Calculated properties

cubic SrIrP (P2₁3), neutral phosphorus vacancy, supercell size: 24 atoms, reference: pure elements; PET-MAD-S 1.6 (machine-learned potential); energy of formation 4.53 eV
monoclinic CsRb (P2₁/m), (010) facet, 16.8 Å thick film; DFT-PBEsol (remark: doubtful: the k-mesh, or the interpolation on it, may be too coarse); N(E) within ~0.2 eV of E_F 0.972 states/eV per atom
GeSiO4 (Cmmm), (010) surface, 6.1 Å film; DFT-PBEsol; ionisation energy 8.00 eV
Cd6S3TeSe2 (P31m); revPBE; direction-averaged hole mass m_h (harmonic mean) 0.239 m0
orthorhombic SnSi₂C₃ (Imm2), neutral carbon-on-silicon antisite defect, supercell size: 30 atoms, reference: pure elements; rev-vdW-DF2 (remark: doubtful: it includes the strain energy of another functional's geometry); energy of formation 4.03 eV
niobium; DFT (r2SCAN); N(E) within ~0.2 eV of E_F 1.372 states/eV per atom; average v_F 6.170 10⁵ m/s
h-magnesium oxide (P6₃/mmc), (10-10) facet, 15.2 Å thick film; MACE-MPA-0 (machine-learned potential); E_surf 1.02 J m⁻²; vs measured: MgO (Fm-3m): mean surface energy 1 J/m² (298 K)
tetragonal In₂BP₂As (I-4m2); DFT (r2SCAN); theoretical band gap 0.19 eV
Ca2Si3C (R32), neutral Ca vacancy (next to 4 C, 6 Ca and 10 Si), 24-atom cell; DFT (LDA); N(E) within ~0.4 eV of E_F 0.308 states/eV per atom
MnP-type nickel germanide; DFT-PBE; cell length a 5.376 Å; cell length b 3.496 Å; length of lattice vector c 5.832 Å; density ρ 7.959 g/cm3; nearest-neighbor distance averaged over all atoms 2.352 Å; shortest interatomic distance 2.352 Å; vs measured: a = 5.381, b = 3.428, c = 5.811 Å (diffraction, on the paper's own axes)
trigonal TaMoN₂ (P3m1), (11-20) facet, 4.6 Å thick film; DFT (r2SCAN); electron work function 3.40 eV
monoclinic LiBi₄Sb₄InTe₁₄ (P2/m); PBE+D3(BJ); V/N 31.4 Å^3/atom
tetragonal TiAu₄ (I4/m), (110) facet, 13.7 Å thick film; DFT-PBEsol; E_surf 1.45 J m⁻²
trigonal SnSiGe₂ (P3m1), (11-20) facet, 4.1 Å film with H-terminated surfaces; DFT (LDA); nucleus-to-nucleus film thickness excluding hydrogen atoms 2.080 Å; minimum interatomic distance excluding H atoms 2.383 Å
trigonal K₂As₂SnS₆ (P-3); DFT-PBEsol; theoretical widest gap in the density of states around E_F 1.197 eV; theoretical E_LUMO − E_HOMO 1.197 eV; vs measured: optical gap 1.89 eV (at an unstated temperature, by diffuse reflectance, on a powder)
monoclinic Cu₂GaAlO₄ (C2/m), biaxially strained by +2.4% in the (10-10) plane; r2SCAN0; theoretical widest gap in the density of states around E_F 3.623 eV; theoretical E_LUMO − E_HOMO 3.623 eV; vs measured: unstrained CuAl0.5Ga0.5O2 (alloy, R-3m): band gap 2.84 eV (optical absorption)
orthorhombic TiWAl₆ (Cmmm), neutral aluminum vacancy (site 3 of 3), supercell size: 32 atoms, reference: pure elements; DFT (r2SCAN); energy of formation 1.74 eV
monoclinic NbMoS₄ (Cm), two-dimensional crystal, number of layers: 1; PBE+D3(BJ); energy of cleavage 0.59 J m⁻²
trigonal WVS₃Se (P3m1), neutral sulfur vacancy (site 3 of 3), supercell size: 24 atoms, reference: pure elements; DFT (r2SCAN) (remark: doubtful: it includes the strain energy of another functional's geometry); energy of formation 1.89 eV
orthorhombic aluminum tantalate (Cmmm); DFT-PBEsol; electron effective mass m* 0.82 m0
monoclinic Y₄AsO₄Cl (P2/m), oxygen-site nitrogen (site 1 of 2), with 12.5% nitrogen; DFT (LDA); theoretical E_LUMO − E_HOMO 0.000 eV
α-zirconium monosilicide, (001) facet, 7.9 Å thick film; DFT (r2SCAN); electron work function 3.93 eV
W2Se3Te (P3m1), As substituting for Te, 1 in 4; PBE+D3(BJ); cell length a 3.321 Å; length of lattice vector c 12.93 Å; doped-site bond distance d_avg, averaged over the 3 nearest neighbours 2.559 Å; relative change in volume per atom -1.404 %
Nb3Al8 (C2/m), (110) surface, 7.1 Å film; DFT-PBE; E_surf 1.84 J m⁻²
trigonal HfZrS₃Se (P3m1), selenium-site phosphorus, sublattice concentration 1/4; DFT (LDA) (remark: doubtful); cell spin magnetic moment 0.003 Bohr magnetons; largest local magnetic moment (spin contribution) 0.001 Bohr magnetons
trigonal SnSi₂Ge₃ (P3m1); DFT-PBE; cell length a 4.107 Å; length of lattice vector c 10.09 Å
monoclinic YSc₂In₃N₆ (C2/m), (100) facet, 14.7 Å thick film; MACE-MPA-0+D3(BJ) (machine-learned potential); E_surf 2.42 J m⁻²
thortveitite-type cadmium pyrovanadate, (110) facet, 5.5 Å thick film; DFT-PBE; nearest-neighbor distance averaged over all atoms 1.808 Å; distance between the top and bottom atomic planes of the slab 4.386 Å; shortest interatomic distance 1.702 Å
rhombohedral Mg₄ZnO₅ (R-3m), oxygen-site nitrogen (site 3 of 3), sublattice concentration 1/20; DFT-PBEsol; energy of substitution 5.03 eV
monoclinic zirconium disilicide (C2/c); PW91; N(E) within ~0.4 eV of E_F 0.251 states/eV per atom
Sc8Te (P-62m); DFT-PBE; N(E) within ~0.4 eV of E_F 1.203 states/eV per atom
CuPt-ordered AlGaAs₂, (11-20) facet, 6.0 Å thick film; DFT-PBEsol; ionisation energy 5.21 eV